Computed values

Task: estimate the PET-MAD-S 1.6 (machine-learned potential) result for β-Sn (space group I41/amd) (at 4.5 GPa).
Answer: cell volume per atom 26 A^3/atom
Experiment gives Sn (I41/amd) at ambient pressure a volume of 27.06 Å³/atom (298 K, diffraction).

Task: estimate the RPBE result for B3 ZnO (+2.25% (001) biaxial strain).
Answer: cell volume per atom 13 A^3/atom
As measured, unstrained ZnO (P63mc) has a volume of 11.90 Å³/atom (298 K, diffraction).

Task: estimate the r²SCAN result for delafossite CuRhO2 (space group R-3m) (+1.6% biaxial strain in the (0001) plane).
Answer: cell volume per atom 12 A^3/atom
When unstrained CuRhO2 (R-3m) is measured, the volume is 11.71 Å³/atom (diffraction).

Q: What does LDA give for cubic LiMgAgSn (space group F-43m)?
A: The cell volume per atom is 18 A^3/atom.

Task: estimate the GGA-PBEsol result for cubic Mg2Si (space group Fm-3m).
Answer: cell volume per atom 21 A^3/atom
When Mg2Si (Fm-3m) is measured, the volume is 21.22 Å³/atom (diffraction).

Task: estimate the PET-OMAD-S (machine-learned potential) result for trigonal BeHgZnTe3 (space group P3m1).
Answer: cell volume per atom 28 A^3/atom

Q: What does RPBE give for tetragonal IrPtSi2 (space group P4/mmm)?
A: The cell volume per atom is 14 A^3/atom.

Q: What does GGA-PBE give for tetragonal CaMgS2 (space group P4/mmm)?
A: The cell volume per atom is 21 A^3/atom.

Task: estimate the SCAN result for half-Heusler LiMgP (space group F-43m).
Answer: cell volume per atom 18 A^3/atom

Task: estimate the PET-OMAD-S (machine-learned potential) result for rock salt CaO (space group Fm-3m) (8 GPa).
Answer: cell volume per atom 13 A^3/atom
Experimentally, CaO (Fm-3m) at ambient pressure has a volume of 13.92 Å³/atom (300 K, diffraction).

Q: What does GGA-PBEsol give for rhombohedral B2AsSb (space group R3m) ([0001] axis strained uniaxially by -1.5%)?
A: The cell volume per atom is 16 A^3/atom.

Task: estimate the AM05 result for cubic Ba2MgWS6 (space group Fm-3m).
Answer: cell volume per atom 23 A^3/atom

Q: What does rev-vdW-DF2 give for tetragonal NbGeSb (space group P4/nmm)?
A: The cell volume per atom is 20 A^3/atom.

Q: What does r2SCAN+D3(BJ) give for CdMgS2 (space group P3m1)?
A: The cell volume per atom is 24 A^3/atom.

Task: estimate the PET-OMAD-S (machine-learned potential) result for tetragonal YPbS2 (space group P4/mmm).
Answer: cell volume per atom 23 A^3/atom

Q: What does AM05+SOC give for cubic NaPd (space group Fd-3m)?
A: The cell volume per atom is 18 A^3/atom.

Task: estimate the GGA-PBE result for cubic AlP.
Answer: cell volume per atom 21 A^3/atom

Task: estimate the GGA-PBEsol result for orthorhombic In3NP2 (space group Imm2).
Answer: cell volume per atom 22 A^3/atom

Q: What does PET-OMAD-S (machine-learned potential) give for tetragonal ordered Ga0.25Al0.75N (space group P-4m2) ([001] axis strained uniaxially by +2%)?
A: The cell volume per atom is 11 A^3/atom.

Task: estimate the GGA-PBEsol result for IrRhAl2 (space group P4/mmm).
Answer: cell volume per atom 13 A^3/atom

Task: estimate the LAK result for hexagonal La2O2S (space group P-3m1) (+2.4% (0001) biaxial strain).
Answer: cell volume per atom 21 A^3/atom
Experimentally, unstrained La2O2S (P-3m1) has a volume of 19.70 Å³/atom (diffraction).

Q: What does LDA give for hexagonal AgCl (space group P63mc)?
A: The cell volume per atom is 24 A^3/atom.
As measured, AgCl (Fm-3m) has a volume of 21.33 Å³/atom (diffraction).

Task: estimate the vdW-DF2 result for tetragonal TlYSe2 (space group I4/mcm).
Answer: cell volume per atom 34 A^3/atom

Task: estimate the PET-MAD-S 1.6 (machine-learned potential) result for trigonal SrMg2N2 (space group P-3m1) ([11-20] axis strained uniaxially by -0.8%).
Answer: cell volume per atom 14 A^3/atom

Task: estimate the GGA-PBE result for trigonal Mg3Bi2.
Answer: cell volume per atom 29 A^3/atom

Task: estimate the LAK result for cubic AlSb (space group F-43m).
Answer: cell volume per atom 31 A^3/atom
Experimentally, it has a volume of 28.86 Å³/atom (diffraction).

Task: estimate the PBE+D3(BJ) result for rock salt NaCl (space group Fm-3m) (2 GPa).
Answer: cell volume per atom 21 A^3/atom
When NaCl (Fm-3m) at ambient pressure is measured, the volume is 21.99 Å³/atom (293 K, diffraction).

Q: What does LDA give for Al2BAs3 (space group I-4m2) (-1% biaxial strain in the (110) plane)?
A: The cell volume per atom is 19 A^3/atom.

Q: What does GGA-PBEsol give for hexagonal ScP2 (space group P6/mmm)?
A: The cell volume per atom is 16 A^3/atom.

Q: What does PET-OMAD-S (machine-learned potential) give for cubic LiScAl6 (space group Fm-3m)?
A: The cell volume per atom is 17 A^3/atom.

Q: What does rSCAN give for zinc-blende InP (space group F-43m)?
A: The cell volume per atom is 26 A^3/atom.
Measurements on it find a volume of 25.27 Å³/atom (diffraction).

Task: estimate the r²SCAN result for cubic Rb2SiF6 (space group Fm-3m).
Answer: cell volume per atom 16 A^3/atom